Formula  Symmetry  System  Method  Remark  Result  expt.
BeCaSbH  P3m1  -  r2SCAN0  -  computed lowest direct band-gap energy E_dir 3.325 eV  -
Mg₃Cd₃S₂Se₄  P3m1  -  PET-OMat-S (machine-learned potential)  -  formation enthalpy -1.0 eV per atom  -
Ga₃IrMg₃Ge₂  P6̄2m  -  r2SCAN  doubtful  DOS within ~0.2 eV of E_F 0.364 states/eV per atom  -
Pd₈CuCo  Cmmm  -  EAM (force field)  -  wavenumber of the lowest-lying optical phonon at the Brillouin zone centre (negative if imaginary) 83.58 cm⁻¹  -
NiCo2SiGe  P-6m2  -  HSE06  -  mean atomic volume 12 Å3/atom  -
NbTaY₂Si₂  P4̄m2  -  r2SCAN  -  computed energy gap 0.0 eV  -
ZnNiZr₂  P4/mmm  -  r2SCAN  -  mean atomic volume 17 Å3/atom  -
Ir2SbAsSe2  P21  -0.75% uniaxial strain along [001]  PET-OMAD-S (machine-learned potential)  -  energy difference ΔE with respect to the unstrained lattice 0.854 meV/atom; uniaxial stress (+ tensile, − compressive) -1.952 GPa  -
Au₃Ni  P4/mmm  (001) plane strained biaxially by -3%  HSE06  without LO-TO splitting  maximum zone-center phonon frequency (no LO-TO splitting) 214 cm⁻¹  -
Hg₂AgBSe₄  I4̄  (001) plane strained biaxially by +0.8%  PBEsol  without LO-TO splitting  maximum zone-center phonon frequency (no LO-TO splitting) 536 cm⁻¹  -
BeCd4Se5  I-4  -  PBEsol  -  directional harmonic mean hole mass ⟨1/m_h*⟩⁻¹ 0.220 m_e; Voigt–Reuss–Hill shear modulus 19.98 GPa; VRH-averaged elastic modulus E 53.61 GPa; elastic modulus C11 77.48 GPa; elastic modulus C12 42.11 GPa  -
MoTa₂N₃  R32  -  RPA@r2SCAN  -  ΔE_mix vs. P6̄m2 MoN and P6̄m2 TaN 1.875 meV/atom  -
BaTa2O6  P-31m  -3% biaxial strain in the (11-20) plane  r2SCAN  -  ε_zz (z normal to the (112̄0) plane) 2.562 %  -
GaPd₂AgSr  I4̄m2  -  PBEsol  -  computed energy gap 0.0 eV  -
SrNi2As2  I4/mmm  +3% biaxial strain in the (100) plane, other dimensions held  WC  -  DOS within ~0.2 eV of E_F 0.610 states/eV per atom  -
V₆Ge₂P  P6̄2m  -  r2SCAN  -  lattice parameter a 6.661 angstrom; c-axis length 3.127 angstrom; ρ 6.660 g/cm^3; mean NN distance 2.424 angstrom  -
Al₆GaAs₇  R3m  -  LDA  -  directional harmonic mean hole mass ⟨1/m_h*⟩⁻¹ 0.235 m_e  -
AuPdCa₂P₂  Amm2  -  r2SCAN  -  lattice parameter a 8.202 angstrom; cell parameter along the b axis 4.154 angstrom; c-axis length 7.176 angstrom; ρ 6.052 g/cm^3; mean NN distance 2.626 angstrom; average distance d_avg from Pd to the 3 nearest atoms 2.395 angstrom  -
MgCdMn4Te6  P3m1  -  SevenNet-0 (machine-learned potential)  not the ground state  wavenumber of the lowest-lying optical phonon at the Brillouin zone centre (negative if imaginary) 17.40 cm⁻¹  -
SrY₂O₄ (strontium yttrate)  Fd3̄m  -  GAM  -  conduction-band effective mass 0.45 m_e  -
cubic BaZrO3  Pm-3m  +1.5% shear strain between [110] and [001]  r2SCAN  without LO-TO splitting  maximum zone-center phonon frequency (no LO-TO splitting) 500 cm⁻¹  unstrained BaZrO3 (cubic perovskite, Pm-3m): highest zone-centre phonon 516 cm⁻¹ (single crystal, infrared reflectivity with Kramers-Kronig analysis)
ZrSHCl  R3m  under uniaxial strain of -2.4% in the [11̄00] direction  PET-OMat-S+D3(BJ) (machine-learned potential)  without LO-TO splitting  maximum zone-center phonon frequency (no LO-TO splitting) 1432 cm⁻¹  -
RhAg₃  P6₃/mmc  -  r2SCAN  -  formation enthalpy 0.2 eV per atom  -
Ac₄N₂Te₃  C2/m  -  AM05  -  directional harmonic mean hole mass ⟨1/m_h*⟩⁻¹ 1.188 m_e  -
SnCoCdSe₄  I4̄  -  MACE-MPA-0 (machine-learned potential)  not the ground state  wavenumber of the lowest-lying optical phonon at the Brillouin zone centre (negative if imaginary) 52.69 cm⁻¹  -
AlGa₃N₃As  Pm  -  PBEsol  without LO-TO splitting  maximum zone-center phonon frequency (no LO-TO splitting) 617 cm⁻¹  -
AuPtRhLu  Pmmm  -  PBEsol  -  bulk modulus K 184 GPa  -
Ta2W2Ir  I4/mmm  -  PBEsol  -  elastic modulus C33 418.9 GPa; elastic modulus C44 97.57 GPa; Hill-averaged Poisson ratio 0.363; polycrystalline P-wave velocity 4.599 km/s; aggregate shear-wave velocity V_S 2.132 km/s; elastic Debye temperature θ_D 282.8 K  -
NaGeN  P6₃mc  -  PET-OMat-S (machine-learned potential)  -  direction-averaged lattice contribution to the thermal conductivity at 300 K 14.56 W m⁻¹ K⁻¹; lattice thermal conductivity perpendicular to the c axis at 300 K 20.16 W m⁻¹ K⁻¹; κ_L along the c axis at 300 K 3.371 W m⁻¹ K⁻¹; mean phonon thermal conductivity κ_ph at 300 K, excluding phonon-isotope scattering 15.88 W m⁻¹ K⁻¹  -
RbBrF₂  R3̄m  (0001) plane strained biaxially by -1.5%  PBEsol  -  computed energy gap 2.8 eV  -
Mo₄B₂SnGe  P6̄m2  -  r2SCAN-L  -  formation enthalpy -0.2 eV per atom  -
K₃OBr  P4/mbm  -  WC  -  mean atomic volume 28 Å3/atom  -